First-principles data

## zincblende InN
GFN1-xTB (tight binding) results
V/N: 17.4 Å³/atom
experiment: InN (P63mc): volume = 15.39 Å³/atom (diffraction)